Experimentally, Cs2S2O6 (hexagonal) has a density of 3.503 g/cm³ (293 K, X-ray). hexagonal Cs2S2O6 (P63mc, hexagonal) was studied in r2SCAN meta-GGA, where its density ρ equals 3.47 g cm⁻³, its formation energy ΔE_cp relative to the most competing phases equals 18 meV atom⁻¹ and its atomization energy per atom equals 4.22 eV atom⁻¹.

RaPtSi (P-6m2) was studied in r2SCAN meta-GGA, where its average volume per atom equals 26.8 A^3/atom.

rhombohedral PdGe2Te3Se (R-3m, rhombohedral) was studied in r2SCAN meta-GGA, where its density ρ equals 6.57 g cm⁻³, its atomization energy per atom equals 3.21 eV atom⁻¹ and its total density of states (TDOS) at E_F equals 0.566 per eV per atom.

Within HSE (33% exact exchange) defect and phase energies in mass action, GaAs, doped with 10^19.12 cm⁻³ Zn, grown at 1000 °C with anion share 0.45 (remark: in holes, at the solubility limit) is found to have a log₁₀(doping limit/cm⁻³) of 20.19.

Within r2SCAN+rVV10, trigonal Na2BaTe2(01-11) surface (P-3m1, trigonal) is found to have a surface formation energy of 0.33 J/m2.

Y3Si5-contacted silicon at a doping level of 3×10²⁰/cm³ was studied in our DFT code (r2SCAN), where its electron barrier height equals 0.0840 eV, its penetration of E_F into the bands of the slab equals 0.00 eV, its log₁₀ ρ_c (n-type) equals -9.34 Ω cm² and its log10 of the p-type contact resistance-area product equals -8.22 Ω cm².

Within r2SCAN meta-GGA, tetragonal AcPt2Si2(102) surface (I4/mmm, tetragonal) is found to have a surface formation energy of 1.30 J/m2.

the Sr impurity in a 5 nm Ga20In16N36 layer was studied in VASP (HSE06 on PBE+U geometries), where its trap energy measured from the top of the valence band equals 0.7863 eV, its electron capture barrier height equals 0.156 eV, its log₁₀ of the Shockley-Read-Hall (SRH) carrier lifetime equals -7.98 s and its η_int at 1000 A/cm² equals 35.4 %.

hexagonal VAlB4 (P6/mmm, hexagonal) was studied in r2SCAN meta-GGA, where its maximum magnetic moment on an individual atom equals 0.66 Bohr magnetons, its J_s equals 0.00 T, its absolute DOS spin polarization at E_F equals 0.0 % and its energy gain of the FM state over the most stable alternative spin configuration equals -19.8 meV per magnetic atom.

Within HSE06 hybrid DFT, tetragonal NaGaTe2 (I-42d, tetragonal) is found to have a calculated smallest valence-to-conduction band separation at the same k-point of 2.32 eV.

When NaSbO3 (R-3) is measured, the volume is 12.92 Å³/atom (diffraction). ilmenite NaSbO3 was studied in r2SCAN meta-GGA, where its average volume per atom equals 13.0 A^3/atom.

LaIrSi3 (I4mm) was studied in DFT (PBEsol), where its formation enthalpy equals -0.92 eV atom⁻¹.

Within r2SCAN+rVV10, TaON (C2/m) is found to have a density ρ of 8.73 g cm⁻³, a formation energy ΔE_cp relative to the most competing phases of 78 meV atom⁻¹ and an atomization energy per atom of 7.49 eV atom⁻¹.

Within r2SCAN+rVV10, the (100) surface of LaBSe3 (Pna21) is found to have a surface formation energy of 0.48 J/m2.

cubic CuZnAs(111) surface (F-43m, cubic) was studied in DFT (PBE), where its surface formation energy equals 0.19 J/m2.

B2 ZrRu(110) surface (Pm-3m, cubic) was studied in RPBE (remark: on (110), nearest to Ru), where its activation barrier E_a for dissociating gaseous N2 on the surface, calculated with the RPBE functional equals 0.26 eV, its ΔE‡(N2* dissociation, RPBE) equals 0.74 eV, its RPBE transition-state energy for N2 dissociation equals 0.26 eV and its RPBE energy of N2 fragments coadsorbed on neighboring sites equals -0.26 eV.

tetragonal Sc3Mg2Hf2Al13 (P4/mmm, tetragonal) was studied in r2SCAN meta-GGA, where its density ρ equals 4.22 g cm⁻³, its formation energy ΔE_cp relative to the most competing phases equals 35 meV atom⁻¹, its atomization energy per atom equals 4.15 eV atom⁻¹ and its total density of states (TDOS) at E_F equals 0.35 per eV per atom.

tetragonal HfVCrGa4 (P4/nmm, tetragonal) (compare: elements) was studied in DFT (PBEsol), where its DFT energy gap at the PBEsol level equals 0.00 eV.

Within HSE06+D3, ScOI (C2/m) is found to have a calculated E_gap of 3.07 eV.

Within G₀W₀@r2SCAN, MgSn2O5 (Cmcm) is found to have a calculated fundamental band gap from G₀W₀ of 4.45 eV.

Ba2IrPt (P-3m1) was studied in r2SCAN meta-GGA (remark: the magnetic order is undecided), where its maximum magnetic moment on an individual atom equals 0.27 Bohr magnetons, its J_s equals 0.03 T, its absolute DOS spin polarization at E_F equals 27 % and its energy gain of the FM state over the most stable alternative spin configuration equals -0.4 meV per magnetic atom.

cubic Tl2InGaF6 (Fm-3m, cubic) was studied in r2SCAN+rVV10, where its formation enthalpy equals -2.32 eV atom⁻¹.

C49 ZrSi2 was studied in r2SCAN+rVV10, where its net magnetization equals 0.00 μB/atom.

Measurements on HfO2 (phase not stated) find a band gap of 5.8 eV. Within HSE06 hybrid DFT, cotunnite HfO2 (Pnma, orthorhombic) is found to have a calculated E_gap of 4.98 eV.

Within RPBE, tetragonal NpNiBN(001) surface (P4/nmm, tetragonal) is found to have an adsorption energy of CH3 calculated with the RPBE functional of 1.21 eV, a C adsorption energy (RPBE) of 3.60 eV and a DFT-RPBE adsorption energy of atomic carbon minus that of CH3 of 2.39 eV.

monoclinic CsNaPd4As4 (C2/m, monoclinic) was studied in r2SCAN meta-GGA, where its formation enthalpy equals -0.51 eV atom⁻¹.

Within a hydrogen-like model (on r2SCAN+rVV10's band mass), interstitial hydrogen in tetragonal Ca4Bi2Se (I-42d, tetragonal) is found to have an acceptor level of interstitial hydrogen above the valence-band maximum of 0.01 eV and a depth of the deepest CTL from the closest band edge of 0.01 eV.

Within our DFT code (PBEsol), InP: InP with 1 P, 1 Si, 1 Zn and 1 H added, and 2 In removed, structure fd95ec is found to have an energy relative to the starting structure of -2.93 eV.

Within r2SCAN meta-GGA, the (10-10) surface of 2H-CuScO2 (P63/mmc) is found to have a VBM depth below vacuum (semi-local functional) of 5.08 eV and a χ (semilocal DFT) of 2.48 eV.

Within r2SCAN meta-GGA, hexagonal Ni2TiAl (P63/mmc, hexagonal) is found to have a net magnetization of 0.00 μB/atom.

Within our DFT code (PBEsol), GaAs: GaAs with 2 N and 1 O added, and 1 As removed, in charge state +1, structure 6ebc56 is found to have an energy relative to the starting structure of 1.48 eV.

K4Tl16U5O25 (Cm) was studied in DFT (PBEsol), where its average volume per atom equals 19.2 A^3/atom.